r2SCAN+rVV10 gives Sb₃S₄Cl (space group #11) a volume of 25.5 Å³ per atom. r2SCAN predicts that PtYSb (space group #186) has an energy of formation of -1.25 eV per atom. r2SCAN, of the electrons alone, at long wavelengths gives PdP4S5 (space group P21/m) a birefringence of 0.324 and a refractive index of 2.503. HSE06 predicts that Zn₄RbP₃ (space group #123) has an energy of formation of -0.39 eV per atom. r2SCAN gives CaCuSb (space group P63/mmc) a volume of 23.4 Å³ per atom. Measurements on it find a volume of 23.29 Å³/atom (diffraction). r2SCAN+rVV10 predicts that Sn₃Hg₃Rb₄F₁₈ (space group #12) has an energy of formation of -2.65 eV per atom. r2SCAN predicts that CuNaS₄ (space group #10) has an energy of formation of -0.36 eV per atom. linear response in PBEsol predicts that Ir₃DyB₂ (space group #191) has an electron-phonon coupling λ of 0.87. r2SCAN+rVV10, from the optical spectrum predicts that ScBr₂ (space group #164) (wavelength: 633, thickness: 10) has a plasma energy of the free electrons of 2.99 eV. isotropic Eliashberg theory in PBEsol predicts that L12 Rh₃Sc has a superconducting temperature by isotropic Eliashberg theory of 0.5 K. r2SCAN predicts that ZnTi₂N MAX phase has a volume of 13.1 Å³ per atom. r2SCAN predicts that Hg₃Y (space group #221) has a net moment of 0.00 μB per atom. r2SCAN predicts that antifluorite Rh₂As has a phonon-limited resistivity at 300 K along the best direction in r2SCAN of 4.54 μΩ cm, a ratio of the highest to the lowest resistivity by direction in r2SCAN of 1, a phonon-limited resistivity at 77 K by Ziman's formula in r2SCAN of 0.69 μΩ cm, a rise of the phonon-limited resistivity with temperature at 300 K in r2SCAN of 0.36 % per K, a Drude lifetime of the electrons at 300 K of 27.1 fs and a plasma energy in r2SCAN of 6.31 eV. r2SCAN, averaged at 300 K gives Li₅SbSe (space group #123) a mean hole mass of 0.35 mₑ. r2SCAN gives AgScS2 (space group C2) an electronic permittivity of 8.10, a lowest optical vibration at Γ of 43 cm⁻¹ and a highest vibration at Γ, with the longitudinal shift of 374 cm⁻¹. r2SCAN+rVV10, an upper bound predicts that CaSn2F6 (space group Fmm2) has a depth of the polar well of 57.2 meV per atom and a barrier to reversing the polarisation of 57.2 meV per atom. r2SCAN predicts that Sn₃Hf₄B₄ (space group #160) has a resistivity at 300 K of 10.9 μΩ cm. r2SCAN, for one domain at 0 K gives LiGaCl4 (space group I-4) a size of the longitudinal piezoelectric coefficient d along c of 0.0 pC/N. r2SCAN+rVV10 predicts that KTe₃ (space group #38) has an energy of formation of -0.43 eV per atom. PBE gives B2 RuV a largest atomic moment of 0.57 μB, a magnetisation of 0.25 T, a size of the spin polarisation at Fermi level of 48 % and a lead of parallel spins over the best other order of 5 meV per magnetic atom. HSE06 predicts that Tl4Sn3O8 (space group P-3m1) has a calculated band gap of 3.04 eV. r2SCAN+rVV10 predicts that SrN₃Cl (space group #11) has a density of 3.30 g/cm³, an energy above competing phases of 13 meV/atom and a cohesive energy of 4.63 eV/atom. r2SCAN gives HfMgN₂ (space group #141) a mean electron mass of 0.28 electron masses. PBE0 gives HT-clinoenstatite MgSiO₃ a band gap by PBE0 of 7.33 eV. Measurements on MgSiO3 (enstatite, Pbca) find a band gap of 8.8 eV (300 K, normal-incidence specular reflectance). r2SCAN predicts that HfO₅Cl₂ (space group #12) has a calculated band gap of 2.33 eV. r2SCAN gives Rh₂OsW (space group #123) an energy of formation of -0.15 eV per atom. r2SCAN gives Pt₂CaNaP₂ (space group #164) a net moment of 0.00 μB per atom. r2SCAN+rVV10 gives InCsSbBr₇ (space group #8) a net moment of 0.00 μB per atom. r2SCAN gives fcc NbH₂ a density of 6.71 g/cm³, an energy above competing phases of -31 meV/atom and a states at Fermi level of 0.32 per eV per atom. r2SCAN+rVV10 gives SrSbF (space group #129) a volume of 25.0 Å³ per atom. r2SCAN gives CdHoCsTe₃ (space group #63) a volume of 38.1 Å³ per atom. In the lab, it shows a volume of 36.72 Å³/atom (293 K, diffraction). r2SCAN predicts that ScTiMoN (space group R3m) (remark: the magnetic order is undecided) has a net moment of 0.11 μB per atom.